Simulation summary

NaLuS2 (space group R-3m), +1.5% uniaxial strain along [1-100] | DFT-PBE | energy relative to the unstrained cell: 1.683 meV/atom | uniaxial stress, positive in tension: 1.510 GPa
BePbSSe (space group P3m1) | PET-OMAD-S (machine-learned potential) | elastic constant C11: 73.41 GPa | elastic constant C12: 27.01 GPa | elastic constant C13: 20.37 GPa | elastic constant C33: 61.51 GPa | elastic constant C44: -17.29 GPa
HfNbO₄ (space group C2/m) | DFT (r2SCAN) | electron effective mass: 1.46 m_e
As₂EuNi₂ (space group I4/mmm), +0.8% biaxial strain parallel to (001) | DFT-PBE | calculated band gap: 0.00 eV
ThSi (space group Pnma) | r2SCAN+SOC | volume: 24.3 Å³/atom [observed: volume 24.08 Å³/atom (diffraction)]
Cr₃O₁₀Sr₅ (space group I4/mmm) | PBE+U | lattice constant a: 5.352 Å | lattice constant c: 17.49 Å
Mn₃NiPdPt (space group Pmm2) | PET-OMat-S (machine-learned potential) (remark: not the ground state) | formation energy: -0.20 eV/atom
PbSnBr6 (space group R3) | PBE+D3 | lowest optical phonon at the zone centre (negative if imaginary): 29.49 cm⁻¹
AlGa₃N₄ (space group Pmm2) | DFT-PBEsol | electron effective mass: 0.20 m_e
Fe5NiTe6 (space group P-3m1) | DFT (LDA) (remark: doubtful: it relaxed to a cell whose proportions differ from the given one's by over 8%) | formation energy: -0.09 eV/atom
AsB₃P₂ (space group I-4m2), +1% [100] uniaxial strain | MACE-MPA-0+D3(BJ) (machine-learned potential) (remark: without LO-TO splitting) | highest zone-center phonon: 594 cm-1
Ga₃InSe₂Te₂ (space group P3m1), -1% biaxial strain parallel to (0001) | PET-OMat-S+D3(BJ) (machine-learned potential) | energy relative to the unstrained cell: 1.479 meV/atom | mean in-plane stress, positive in tension: -0.872 GPa
Hf₂N₅Ti₂Zr (space group Cm), ε_biax = +2.4% in the (010) plane, all other strains zero | PET-OMat-S (machine-learned potential) | energy relative to the unstrained cell: 21.97 meV/atom | mean in-plane stress, positive in tension: 12.31 GPa
O₆PbSr₂Zr (space group Fm-3m) | HSEsol | calculated smallest direct gap: 4.213 eV
NbO₆Pb₂Sn (space group P4/mmm) | DFT (LDA) | density: 9.217 g/cm³ | mean distance to the nearest neighbour: 2.158 Å | lattice constant a: 4.025 Å | lattice constant c: 8.029 Å | mean distance from the Nb site to its 6 nearest neighbours: 1.994 Å
AlGaInP₃ (space group Cm) | DFT (r2SCAN) | mean distance from the P site to its 4 nearest neighbours: 2.429 Å
Mg₄O₈PbSi (space group F-43m), +2% biaxial strain parallel to (111) | DFT-PBE | calculated smallest direct gap: 1.877 eV
AlInO₃ (space group R3c) | DFT-PBE | lattice constant a: 5.199 Å | lattice constant c: 13.52 Å | density: 5.977 g/cm³ | mean distance to the nearest neighbour: 1.951 Å
AsInS₂Te (space group Imm2) | PET-OMAD-S (machine-learned potential) | volume: 29.1 Å³/atom
Pt3CoGeSi3 (space group Pm), on the lattice of Pt3PdGeSi3 | WC | density of states within about 0.2 eV of the Fermi level: 0.316 states/eV per atom
strontium hexaboride (space group Pm-3m) | DFT-PBEsol | volume: 10.4 Å³/atom
BaFe₂O₆Ti (space group R3) | PET-OMat-S (machine-learned potential) | volume: 12.3 Å³/atom
cubic BaFeO₃, ferromagnetically ordered | hybrid DFT (HSE06) | largest spin moment on one atom: 3.738 μB
InGa2Al2As5 (space group I-4m2), +3% biaxial strain in the (001) plane, other dimensions held | r2SCAN+D3(BJ) | hole mass (harmonic mean over directions): 0.129 m_e